When lanthanum diselenide (LaSe2) (P2_1/c) is calculated with HSE06, the calculated lowest direct bandgap is 1.28 eV, the calculated band gap including spin-orbit coupling is 0.75 eV, the mass per unit volume is 6.29 g/cm³ and the decomposition energy ΔEd (compound minus competing phases) is -5 meV atom⁻¹. Measurements on LaSe2 (P21/c) find a band gap of 1.06 eV (film, optical transmission). When Ca7MnHf6N14 (R-3) is calculated with r2SCAN, the bulk modulus B0 is 178 GPa. When Li8Zn2As2Se3 (R-3m) is calculated with r2SCAN+rVV10, the atomic volume is 17.5 Å3/atom. When a (221)-oriented surface of B2 HfCo (Pm-3m) is calculated with r2SCAN, the workfunction is 3.55 eV. When ScHf3N4 (P63/mmc) is calculated with r2SCAN, the atomic volume is 11.5 Å3/atom. We ran r2SCAN+rVV10 on a (100)-oriented surface of Cs2HfO3 (Cmcm) and found that its E_vac − E_VBM is 3.66 eV. We ran r2SCAN+U on GeV2O7 (Pa-3) and found that its calculated E_gap is 2.85 eV. We ran r2SCAN on a neutral nitrogen vacancy defect in Nd2AlN3 (C2/c) (N-rich) and found that its E_f is 3.56 eV. When PbGe15O32 (C2) is calculated with r2SCANh, the mass per unit volume is 6.74 g/cm³. We ran PBEsol on KGaSi2Te6 (I4/mcm) and found that its E_f is -0.27 eV atom⁻¹. When NaLi2In3Rh4F24 (R-3) is calculated with HSE06, the calculated E_gap is 3.54 eV. When a silicon dopant on an aluminum site in rhombohedral BiAlO3 (R3c) is calculated with a hydrogen-like model (on r2SCAN's band mass) (remark: a hydrogen-like estimate), the impurity donor depth below the bottom of the conduction band with the HSE06 hybrid functional is 0.00 eV and the deepest defect level from the nearest band edge (HSE06) is 0.00 eV. We ran r2SCAN on Cu2HgSnSe3S (Cm) and found that its E_f is -0.34 eV atom⁻¹. When ZnMoTeO6 (P21212) is calculated with r2SCAN+D4, the atomic volume is 13.0 Å3/atom. When it is measured, the volume is 13.16 Å³/atom (293 K, diffraction). When GaTeBr (Pnnm) is calculated with r2SCAN+rVV10, the mass per unit volume is 4.98 g/cm³, the decomposition energy ΔEd (compound minus competing phases) is -48 meV atom⁻¹ and the cohesive energy Ec is 3.01 eV atom⁻¹. When GaTeBr (phase not stated) is measured, the density is 4.83 g/cm³. We ran rev-vdW-DF2 on ZrSn2Se4 (Pnma) and found that its net spin moment is 0.00 μ_B/atom.